Simulation summary

At the PET-OMat-S+D3(BJ) (machine-learned potential) level, Hf2IrAgSn2 (space group R3m) (remark: without LO-TO splitting) shows an ω_max(Γ) of 185 cm^-1.
According to PET-OMat-S (machine-learned potential), ordered HgS₀.₂₅Se₀.₂₅Te₀.₅ (space group No. 25) has an atomic volume of 26.2 Å³ per atom.
At the PET-OMAD-S (machine-learned potential) level, HfMoN₂ (space group No. 58) (-0.5% strain applied along the [010] axis) shows an atomic volume of 10.7 Å³ per atom.
At the PET-OMat-S (machine-learned potential) level, ScGa₃Al₂N₆ (space group No. 156) (external pressure of 8 GPa) shows an atomic volume of 11.3 Å³ per atom.
At the PET-MAD-S 1.6 (machine-learned potential) level, ordered Ga₀.₂Al₀.₈Sb (space group No. 44) (+0.75% (100) biaxial strain) shows an atomic volume of 29.7 Å³ per atom.
According to PBE, HfZr₂N₃ (space group No. 164) (+1% (0001) biaxial strain) has a lattice constant a of 3.266 Å, a cell parameter along the c axis of 15.75 Å, a ρ_calc of 9.201 g/cm³, a ⟨dNN⟩ of 2.282 Å, a smallest first-neighbour distance of hafnium of 2.259 Å and a longest Hf bond length in the first coordination shell of 2.269 Å.
At the LDA level, GeBiGaTe₄ (space group No. 160) shows a density of states within about 0.2 eV of the Fermi energy of 0.276 states/eV per atom.
According to PBE, YCo₁₂B₆ (space group No. 166) has a magnetic moment per atom of 0.37 μB per atom. As measured, it has a saturation moment per atom of 0.289 μB (SrNi12B6 type, 77 K).
At the PBE level, Ca₂FeSbO₆ (space group No. 123) shows a magnetic moment per atom of 0.38 μB per atom.
According to PBE, Ti₃CN₂ (space group No. 164) (+0.5% (0001) biaxial strain) has a strain component in the direction normal to (0001) of -0.286 %.
According to PBE, lanthanum hexaboride (space group No. 221) has a formation energy from the elements of -0.56 eV atom⁻¹. Experiment gives it a formation enthalpy of -400 kJ/mol, or -0.592 eV/atom (cubic hexaboride).
According to WC, In₂GaP₂As (space group No. 44) (+0.75% (001) biaxial strain) has an atomic volume of 24.7 Å³ per atom.
At the PBE level, honeycomb sodium iridate (-3% (001) biaxial strain) shows a lattice constant a of 5.373 Å, a b-axis lattice constant of 9.284 Å, a cell parameter along the c axis of 5.734 Å, a ρ_calc of 7.008 g/cm³, a ⟨dNN⟩ of 2.129 Å and a smallest first-neighbour distance of sodium of 2.264 Å. In the lab, Na2IrO3 (C2/m) shows a = 5.43, b = 9.4, c = 5.61 Å (single crystal, single-crystal XRD, on the paper's own axes).
At the revPBE level, CaF2-type cobalt disilicide (-2.25% (110) biaxial strain) shows a computed band gap Eg of 0.00 eV.
According to r2SCAN, ScLuAl₂O₆ (space group No. 14) has an avg. NN distance at the Sc site (4 neighbors) of 2.067 Å.
At the PBE level, In3PAsSb (space group Imm2) shows an elastic Debye temperature θD of 228.5 K.